Calculated properties

Crystal & Space group & Case & Method & Result & observed \\
\hline
Ir$_{2}$Ni$_{3}$ (10$\bar{1}$1) & R$\bar{3}$m & 4.5-Å-thick slab & DFT (PBEsol) & electron work function 5.14 eV & - \\
rubidium hexaiodopalladate & I4/m & neutral I on the Pd site, supercell of 36 atoms & r2SCAN meta-GGA & average nearest-neighbor outward relaxation at the defect site 0.301 Å; maximum change in position of a host atom 0.478 Å & - \\
Cd2Hg4Se3Te3 & Cm & Ga substituting for Hg (next to 2 Se and 2 Te), 1 in 12 & r2SCAN meta-GGA & lattice parameter a 7.781 Å; unit cell dimension b 13.50 Å; unit-cell edge length c 7.783 Å; mean dopant-site bond length (CN = 4) 2.567 Å; volumetric strain based on volume per atom -0.562 % & - \\
Sr$_{3}$Au$_{2}$Ge$_{2}$ (001) & C2/m & 7.2-Å-thick slab & r2SCAN meta-GGA & surface energy 0.81 J m-2 & - \\
MgCd2ZnO4 & C2/m & (010) surface, 4.7 Å film & HISS & electron affinity 4.08 eV & - \\
MgMoF6 & R-3 & Ta substituting for Mo, 1 in 4 & TM & net μ$_{spin}$ per cell 7 μ_B; max. atomic spin moment m$_{s}$ 1.981 μ_B & - \\
CoPtNi3Al3 & Pm & neutral Ni vacancy (site 1 of 3), 24-atom cell, from the pure elements & SevenNet-0 (machine-learned potential) & energy of formation 0.90 eV & - \\
HgZnSeTe & Pmn21 & (100) surface, 8.5 Å film & optPBE-vdW & electron affinity 4.37 eV & - \\
Ti2TaNb3 & P-1 & - & r2SCAN meta-GGA & DOS near E$_{F}$ (about ±0.4 eV) 1.395 states/eV per atom & - \\
SrCu2SiS4 & I-42m & (100) surface, 9.2 Å film & PET-OMAD-S (machine-learned potential) & surface energy 0.40 J m-2 & - \\
C54 RuAl$_{2}$ & - & - & r2SCAN meta-GGA & lattice parameter a 4.707 Å; unit cell dimension b 7.979 Å; unit-cell edge length c 8.783 Å; ρ$_{calc}$ 6.244 g/cm³; average nearest-neighbour interatomic distance 2.570 Å; shortest interatomic distance 2.570 Å & a = 4.716, b = 8.011, c = 8.788 Å (powder, X-ray Rietveld refinement, on the paper's own axes), density 6.206 g/cm³ (X-ray) \\
TaNbW$_{2}$Se$_{8}$ & P3m1 & - & GFN1-xTB (tight binding) & DOS near E$_{F}$ (about ±0.4 eV) 0.543 states/eV per atom & - \\
Sn2Ge5C & P1 & - & HSE06 hybrid DFT & DOS near E$_{F}$ (about ±0.4 eV) 0.032 states/eV per atom & - \\
YSc$_{3}$Si$_{6}$Ge$_{6}$ & Cm & - & PET-OMat-S (machine-learned potential) & atomic volume 18.4 Å³ per atom & - \\
CrSCl & P3m1 & isolated sheet, 1 monolayer & HISS & max. atomic spin moment m$_{s}$ 3.047 μ_B & - \\
MoCoNi$_{2}$ & Cmcm & - & r2SCAN+rVV10 & DOS near E$_{F}$ (about ±0.2 eV) 0.830 states/eV per atom & - \\